Calculated properties

TASK gives SrZrO3 (Pnma) (on the r2SCAN structure) a computed lowest direct bandgap of 4.99 eV.

Measurements on CsIO3 (R3m) find a band gap of 4.2 eV (powder). QSGW with the vertex predicts that CsIO3 (R3m) (on the r2SCAN structure) has a computed lowest direct bandgap of 6.03 eV.

Experiment gives ZnSb2O6 (P42/mnm) an optical gap of 3.38 eV (the weak onset of a forbidden direct transition, at an unstated temperature, from a Tauc plot, on a single crystal). DFT (LDA) gives trirutile ZnSb$_2$O$_6$ a computed lowest direct bandgap of 1.06 eV.

Experiment gives K2Ti6O13 (C2/m) a band gap of 3.5 eV (powder). PBE+D3 gives jeppeite (K$_2$Ti$_6$O$_{13}$) a computed lowest direct bandgap of 2.98 eV.

CAM-B3LYP gives LiBaB$_9$O$_{15}$ (R-3c, #167) (on the r2SCAN structure) a computed lowest direct bandgap of 10.45 eV.

DFT-PBEsol predicts that PrLuSe$_3$ (Cmcm, #63) (remark: 4f levels left out) has a computed lowest direct bandgap of 0.72 eV.

vdW-DF-cx gives K$_3$SbS$_4$ (Cmc2$_1$, #36) a computed lowest direct bandgap of 2.16 eV.

Experiment gives HgIn2Te4 (I-42m) a band gap of 0.9 eV (defect stannite, single crystal, 300 K, direct, E perpendicular to c, electroreflectance). BEEF-vdW gives HgIn2Te4 (I-42m) a computed lowest direct bandgap of 0.39 eV.

When Cu4O3 (paramelaconite, I41/amd) is measured, the smallest direct gap is 1.37 eV (film, 300 K, UV-Vis-NIR transmission and reflectance). HISS gives Cu$_4$O$_3$ (I4$_1$/amd, #141) (on the r2SCAN structure) a computed lowest direct bandgap of 3.40 eV.

In experiments on Bi4GeTe7 (P-3m1), the band gap is 0.22 eV (0 K). LC-ωPBE predicts that Bi$_4$GeTe$_7$ (P-3m1, #164) (on the r2SCAN+rVV10 structure) has a computed lowest direct bandgap of 4.53 eV.

Experimentally, Ba2GaSe4 (P21/c) has a band gap of 1.63 eV (UV/vis/NIR diffuse reflectance). CAM-B3LYP gives Ba$_2$GaSe$_4$ (P2$_1$/c, #14) (on the r2SCAN+rVV10 structure) a computed lowest direct bandgap of 4.68 eV.

BLYP gives galenobismutite (PbBi$_2$S$_4$) (remark: it relaxed far from the starting structure) a computed lowest direct bandgap of 1.33 eV.

vdW-DF3-opt2 gives BaAl$_4$Se$_7$ (Pc, #7) a computed lowest direct bandgap of 2.41 eV.

r2SCANh gives AsSeI (P2$_1$/c, #14) a computed lowest direct bandgap of 2.47 eV.

Experiment gives ZnSiP2 (I-42d) a smallest direct gap of 3.03 eV (80 K, thermoreflection). PBE0 gives chalcopyrite ZnSiP2 (I-42d) a computed lowest direct bandgap of 2.67 eV.

DFT-HSE06 gives CoGa2O4 (Imma) a computed lowest direct bandgap of 2.62 eV.